With r²SCAN, we obtain for CaNb4O8 (Cm) a shear modulus μ of 98 GPa and an E of 249 GPa.

Calculations on 3C-SiC (F-43m) with r²SCAN+rVV10 yield a shear modulus μ of 203 GPa and an E of 470 GPa. As measured, it has a shear modulus of 192 GPa (zinc blende (3C, beta), quoted earlier experiment) and a Young's modulus of 450 GPa (polycrystal, CVD, average of commercial grades).

Calculations on LiTiO$_2$ (I4$_1$/amd, No. 141) with r²SCAN yield a shear modulus μ of 126 GPa and an E of 304 GPa.

With r²SCAN, we obtain for Ca$_3$Al$_2$Sb$_4$ (Pnnm, No. 58) a shear modulus μ of 26 GPa and an E of 64 GPa.

With r²SCAN+U, we obtain for barium manganate(V) (R-3m, No. 166) a shear modulus μ of 35 GPa and an E of 91 GPa.

With r²SCAN, we obtain for CaAl$_9$TiO$_{15}$(BO$_3$) (P6$_3$/m, No. 176) a shear modulus μ of 130 GPa and an E of 326 GPa.

With r²SCAN, we obtain for calcium hexafluoroplatinate (R-3, No. 148) a shear modulus μ of 14 GPa and an E of 34 GPa.

Calculations on Tb$_5$S$_7$ (C2/m, No. 12) with r²SCAN+rVV10 yield a shear modulus μ of 43 GPa and an E of 110 GPa.

Calculations on Cu$_2$MgSiS$_4$ (I-42m, No. 121) with r²SCAN+rVV10 yield a shear modulus μ of 32 GPa and an E of 84 GPa.

With r²SCAN+rVV10, we obtain for Ta$_6$W$_5$Ru (Immm, No. 71) a shear modulus μ of 106 GPa and an E of 280 GPa.

With r²SCAN, we obtain for Dy$_6$NpO$_{12}$ (R-3, No. 148) a shear modulus μ of 65 GPa and an E of 171 GPa.

With r²SCAN, we obtain for Hf$_3$Ni$_3$Sb$_4$ (I-43d, No. 220) a shear modulus μ of 71 GPa and an E of 181 GPa.

Calculations on BaNi$_2$Ge (Pmmn, No. 59) with r²SCAN yield a shear modulus μ of 25 GPa and an E of 66 GPa.

Calculations on SrAu8Bi3 (R3m) with r²SCAN+rVV10 yield a shear modulus μ of 26 GPa and an E of 71 GPa.

With r²SCAN+rVV10, we obtain for cinnabar-type mercuric selenide (P3$_2$21, No. 154) a shear modulus μ of 14 GPa and an E of 36 GPa. In the lab, HgSe (F-43m) shows a shear modulus of 14.8 GPa (isotropic average of measured elastic constants).

With r²SCAN, we obtain for HfNiBi (F-43m, No. 216) a shear modulus μ of 39 GPa and an E of 105 GPa.

Calculations on La$_2$RhBr$_2$ (P-3m1, No. 164) with r²SCAN+D4 yield a shear modulus μ of 11 GPa and an E of 30 GPa.

With r²SCAN, we obtain for NaAlSe$_2$ (I4/mcm, No. 140) a shear modulus μ of 12 GPa and an E of 32 GPa.

Calculations on polonium dioxide (Fm-3m, No. 225) with r²SCAN+rVV10 yield a shear modulus μ of 84 GPa and an E of 220 GPa.

Calculations on Hf$_2$Ni$_2$Rh$_4$B (I4/mmm, No. 139) with r²SCAN yield a shear modulus μ of 95 GPa and an E of 250 GPa.

Calculations on CuNbO$_3$F (P-1, No. 2) with r²SCAN+U yield a shear modulus μ of 45 GPa and an E of 117 GPa.

With r²SCAN+rVV10, we obtain for SrLa3Te4 (Cmmm) a shear modulus μ of 27 GPa and an E of 70 GPa.

With r²SCAN, we obtain for Sc$_3$Ni$_2$ (I4/mmm, No. 139) a shear modulus μ of 40 GPa and an E of 105 GPa.

With r²SCAN, we obtain for SrNi$_3$Ga$_2$ (Cmmm, No. 65) a shear modulus μ of 48 GPa and an E of 125 GPa.

With r²SCAN, we obtain for SrCu$_3$Ru$_4$O$_{12}$ (Im-3, No. 204) a shear modulus μ of 101 GPa and an E of 266 GPa.

Calculations on RhCu$_7$ (Fm-3m, No. 225) with r²SCAN yield a shear modulus μ of 56 GPa and an E of 153 GPa.

With r²SCAN, we obtain for marcasite-type ruthenium diphosphide (Pnnm, No. 58) a shear modulus μ of 152 GPa and an E of 365 GPa.

Calculations on SrHfP$_2$ (R-3m, No. 166) with r²SCAN yield a shear modulus μ of 58 GPa and an E of 140 GPa.

With r²SCAN, we obtain for YTaCo$_4$B$_4$ (P4/mmm, No. 123) a shear modulus μ of 147 GPa and an E of 356 GPa.

With r²SCAN, we obtain for KCuZrSe$_3$ (Cmcm, No. 63) a shear modulus μ of 23 GPa and an E of 57 GPa.

With r²SCAN+U, we obtain for Cu$_2$CoO$_4$ (Fd-3m, No. 227) a shear modulus μ of 66 GPa and an E of 177 GPa.

With r²SCAN, we obtain for KLi$_3$TiO$_4$ (P-1, No. 2) a shear modulus μ of 41 GPa and an E of 101 GPa.